At the DFT (PBEsol) level, Ba₂FeSnO₆ in P4/mmm, no. 123 (-1.5% axial strain in the [001] direction) shows a net spin moment of 0.35 μB per atom.
According to HSE06 hybrid DFT, In₃PAs₂ in I-4m2, no. 119 has a theoretical minimum direct band gap of 0.897 eV. When In3PAs2 (alloy, F-43m) is measured, the band gap is 0.7 eV (0 K, transmission edge and photoluminescence).
At the PBE+D3(BJ) level, W₂Mo₂SSe₇ in Pm, no. 6 shows a direction-averaged hole mass mh (harmonic mean) of 0.872 m_0.
According to DFT (PBE), D022 NbAl₃ (shear strain of +1.5% between the [110] and [001] directions) has a N(E) within ~0.2 eV of EF of 0.135 states/eV per atom, an E(ε) − E(0) of 1.154 meV/atom and a shear stress component of 1.540 GPa.
At the PW91 level, InGaAl₂N₄ in P3m1, no. 156 shows an electron effective mass of 0.19 m_0.
At the HSE06@PBE level, beta-Ge3N4 in P63/m (+2% uniaxial strain along [0001], other dimensions held) shows a theoretical minimum direct band gap of 3.106 eV.
At the DFT-LDA level, Nb₈C₅N in Cmmm, no. 65 (-1.5% equibiaxial strain in (010)) shows an a-axis lattice constant of 6.109 angstrom, a unit cell dimension b of 8.850 angstrom, a length of lattice vector c of 6.114 angstrom, a crystallographic density Dx of 8.212 g/cm^3, an avg. NN distance rNN of 2.128 angstrom and a shortest N–neighbor distance in the first coordination shell of 2.099 angstrom.
At the DFT (PBEsol) level, ordered Sn₀.₅Ge₀.₅ in I-4m2, no. 119 shows a N(E) within ~0.2 eV of EF of 0.427 states/eV per atom and a mean carrier speed at the Fermi energy of 12.61 10⁵ m/s.
According to optB86b-vdW, ZrTa₃C₄ in Pmmm, no. 47 (remark: doubtful: it includes the strain energy of another functional's geometry) has a ΔHf of -0.78 eV/atom.
At the rev-vdW-DF2 level, laurionite (HPbOCl) (shear strain of +6.75% between the [001] and [010] directions) shows an electron effective mass of 0.85 m_0.
According to PET-OMAD-S (machine-learned potential), Zr₂NiZnAl₂ in C2/m, no. 12 has an atomic volume of 16.4 Å³ per atom.
According to PET-MAD-S 1.6 (machine-learned potential), CsMgF₃ in Pm-3m, no. 221 (+2.4% equibiaxial strain in (001)) has an atomic volume of 15.1 Å³ per atom.
According to Tersoff (force field), Si3Ge5 in Pmm2 (+1.5% biaxial strain in the (100) plane, other dimensions held) (remark: without LO-TO splitting) has an ω_max(Γ) of 471 cm-1.
According to PET-OMAD-S (machine-learned potential), cubic Laves phase CaNi₂ (-1.2% equibiaxial strain in (001)) has an E(ε) − E(0) of 2.057 meV/atom and a mean in-plane stress (negative in compression) of -1.923 GPa.
According to PET-OMat-S (machine-learned potential), Cd2Zn2S3Se in P3m1 has a G_Hill of 22.21 GPa, an isotropic Young's modulus in the Voigt–Reuss–Hill (VRH) scheme of 58.73 GPa, an elastic constant C11 of 80.70 GPa, an elastic constant C12 of 40.46 GPa, an elastic constant C13 of 36.62 GPa and an elastic constant C33 of 109.0 GPa.
At the DFT (PBEsol) level, LaYAl₂O₆ in I-42m, no. 121 (-1.5% axial strain in the [001] direction) shows an a-axis lattice constant of 5.288 angstrom, a length of lattice vector c of 7.432 angstrom, a crystallographic density Dx of 6.038 g/cm^3, an avg. NN distance rNN of 1.984 angstrom, a shortest Al–neighbor distance in the first coordination shell of 1.858 angstrom and a distance from aluminum to the furthest atom in its first coordination sphere of 1.908 angstrom.
At the r²SCAN+rVV10 level, CdSn₅S₆ in Pm, no. 6 (-1.5% equibiaxial strain in (010)) shows an a-axis lattice constant of 5.864 angstrom, a unit cell dimension b of 4.034 angstrom, a length of lattice vector c of 11.90 angstrom, a crystallographic density Dx of 5.370 g/cm^3, an avg. NN distance rNN of 2.614 angstrom and a shortest S–neighbor distance in the first coordination shell of 2.552 angstrom.
According to DFT (PBEsol), cubic PbZrO₃ in Pm-3m, no. 221 has a G_Hill of 82.94 GPa, an isotropic Young's modulus in the Voigt–Reuss–Hill (VRH) scheme of 214.0 GPa, an elastic constant C11 of 326.5 GPa, an elastic constant C12 of 91.55 GPa and an elastic constant C44 of 65.49 GPa. Experimentally, PbZrO3 (Pm-3m) has a C11 of 180 GPa (cubic perovskite, single crystal, paraelectric phase, just above Tc, slightly clamped, Brillouin light scattering) and a C44 of 71.3 GPa (cubic perovskite, single crystal, paraelectric phase, about 151 K above the antiferroelectric transition, Brillouin light scattering).
According to DFT (PBEsol), CsSbP₂O₈ in P-3, no. 147 (+1.6% axial strain in the [0001] direction) has an a-axis lattice constant of 4.840 angstrom, a length of lattice vector c of 9.355 angstrom, a crystallographic density Dx of 3.890 g/cm^3, an avg. NN distance rNN of 1.708 angstrom, a shortest Cs–neighbor distance in the first coordination shell of 3.140 angstrom and a distance from cesium to the furthest atom in its first coordination sphere of 3.140 angstrom. As measured, unstrained CsSbP2O8 (P-3) has a = 4.825, c = 9.226 Å (293 K, diffraction).
At the DFT (PBEsol) level, RhAuCd₄ in I422, no. 97 shows an atomic volume of 19.7 Å³ per atom.
At the HSE06@PBE level, rock salt AgCl (shear strain of +4.5% between the [001] and [110] directions) shows a theoretical minimum direct band gap of 4.446 eV. In the lab, unstrained AgCl (Fm-3m) shows a smallest direct gap of 5.15 eV (single crystal, direct transition at zone centre).
At the DFT-LDA level, a two-dimensional (2D) nanosheet of GeBiSbS₄ (uniaxial strain of +2% in the sheet plane, transverse to the shortest primitive vector) (remark: doubtful) shows an E_vac − EF of 6.33 eV.
At the DFT (PBEsol) level, AlPO4 in I-4 shows an atomic volume of 15.8 Å³ per atom. In experiments on AlPO4 (P3121), the volume is 12.86 Å³/atom (diffraction).
According to DFT-LDA, WMo₃S₆Se₂ in Pm, no. 6 has a theoretical minimum direct band gap of 1.380 eV.
According to DFT-LDA, NbBiI in P3m1 has a N(E) within ~0.2 eV of EF of 1.107 states/eV per atom and a mean carrier speed at the Fermi energy of 2.623 10⁵ m/s.
At the r2SCAN meta-GGA level, trigonal BaSi₂ in P-3m1, no. 164 (-1.5% equibiaxial strain in (0001)) (remark: without LO-TO splitting) shows an ω_max(Γ) of 428 cm-1. Measurements on BaSi2 (orthorhombic, Pnma) find a highest zone-centre phonon of 486 cm⁻¹ (film, Raman microscopy).
At the DFT (PBEsol) level, Ca₂Hg₃Ge in R-3m, no. 166 shows an atomic volume of 23.7 Å³ per atom.
According to SCAN, Mg₂CdZnO₄ in P3m1, no. 156 has a theoretical minimum direct band gap of 1.369 eV.
According to r2SCAN meta-GGA, a two-dimensional (2D) nanosheet of ZrPtS₂Se₂ has a theoretical electronic band gap of 0.84 eV.
At the PBE+D3(BJ) level, TiMoTe₄ in P2₁/m, no. 11 (-3% equibiaxial strain in (001)) shows a theoretical electronic band gap of 0.00 eV.
At the DFT (PBEsol) level, Be₂Zn₃S₃Se₂ in R3m, no. 160 shows an electron effective mass of 0.21 m_0.
At the PET-OMat-S+D3(BJ) (machine-learned potential) level, LT-TiPtGe shows an atomic volume of 17.4 Å³ per atom.